DFT results

vdW-DF-cx run on MnCl2 (Ccce) finished: theoretical maximum bandgap in the neighbourhood of the Fermi energy = 2.592 eV, theoretical HOMO-LUMO gap = 2.592 eV
DFT-PBE run on rhombohedral Hf₂CuAl₃ (R3̄m) finished: unit-cell parameter a = 5.274 Å, unit-cell parameter c = 12.46 Å
MACE-MPA-0 (machine-learned potential) run on monoclinic MgCd₂ZnTe₄ (010) surface (Cm), 6.9 Å film finished: γ_surf = 0.21 J/m^2
MACE-MPA-0 (machine-learned potential) run on orthorhombic Al₄PAs₃ (Pmm2), Ge_P, under -2.4% of biaxial strain in the (001) plane, 1 in 4 finished: substitutional energy = 1.94 eV
PBE+D4 run on zinc-blende CdTe (F-43m) finished: cell volume per atom = 35.1 Å³ per atom; vs experiment: volume 34.01 Å³/atom (diffraction)
hybrid DFT (HSE06) run on ZrO2, (100) film, about 9 Å thick, with Hf for the outermost Zr finished: theoretical band gap = 4.49 eV
MACE-MPA-0 (machine-learned potential) run on trigonal WMoN₂ (P3m1), V_N⁰ (site 3 of 4), 32-atom cell, from the pure elements finished: defect formation enthalpy ΔHf = 1.52 eV
DFT-PBE run on SnSi5Ge6 (P-4m2) finished: elastic stiffness c13 = 42.79 GPa, elastic stiffness c33 = 118.6 GPa, elastic stiffness c44 = 59.14 GPa
DFT (r2SCAN) run on rhombohedral GeSb₂S₄ (R3m), Oᵢ⁰, 28-atom cell finished: theoretical maximum bandgap in the neighbourhood of the Fermi energy = 0.643 eV, theoretical HOMO-LUMO gap = 0.643 eV
DFT-PBEsol run on orthorhombic SrCu₂O₃ (Pmmn), N_O (6-fold site), 16.7% N finished: average DOS within approximately ±0.4 eV of the Fermi level = 0.387 states/eV per atom
DFT (LDA) run on 2H-tungsten diselenide, Cl_Se, under +4.5% of biaxial strain in the (0001) plane, 1 in 16 (remark: doubtful: it includes the strain energy of another functional's geometry) finished: substitutional energy = 0.73 eV
PBE+D3 run on monoclinic In₄GaAsPSb₃ (Cm) finished: cell volume per atom = 31.1 Å³ per atom
DFT-PBE run on monoclinic AgCuAl₂ (Cm) finished: cell volume per atom = 15.4 Å³ per atom
SevenNet-l3i5 (machine-learned potential) run on monoclinic Ge₃STe₂ (Cm) finished: cell volume per atom = 26.2 Å³ per atom
hybrid DFT (HSE06) run on HfSe2, neutral Se vacancy in a sheet, 36-atom cell finished: electron affinity (EA) = 4.63 eV
GLLB-SC run on monoclinic W₂SSe₃ (P2/m), freestanding sheet, 1 layer finished: effective mass of electrons = 0.40 m_0
AM05 run on L12-ordered CoPd₃ (111) surface, 4.5 Å film finished: total magnetic moment per atom = 0.78 μB/atom
TPSS run on rhombohedral Ba₂Zr₇O₁₆ (R3̄), Ta_Zr (6-fold site), 1 in 7 (remark: doubtful: it includes the strain energy of another functional's geometry) finished: substitutional energy = 2.70 eV
DFT-PBE run on hexagonal Mn₂SbBi (112̄0) surface (P6̄m2), 6.3 Å film finished: average nearest-neighbor distance ⟨dNN⟩ = 2.761 Å, film thickness measured between the outermost atomic centers = 4.427 Å, minimum atomic pair distance r_min = 2.704 Å
DFT (r2SCAN) run on monoclinic Hf₃NbN₄ (100) surface (C2/m), 5.2 Å film finished: average DOS within approximately ±0.2 eV of the Fermi level = 0.714 states/eV per atom
DFT (LDA) run on Ir4Pt (I4/m), (110) surface, 8.6 Å film finished: theoretical band gap = 0.00 eV
hybrid DFT (HSE06) run on Gd4LuSc3O12 (P-1) finished: largest single-site spin moment (m_max) = 6.867 Bohr magnetons
PET-MAD-S 1.6 (machine-learned potential) run on tetragonal Cs₂PbSnBr₂Cl₄ (I4/mmm) finished: maximum zone-centre vibrational frequency of the computational cell = 246.9 cm⁻¹
PBE+D4 run on rhombohedral tellurium trioxide (112̄0) surface (R3̄c), 10.1 Å film finished: electron affinity (EA) = 8.51 eV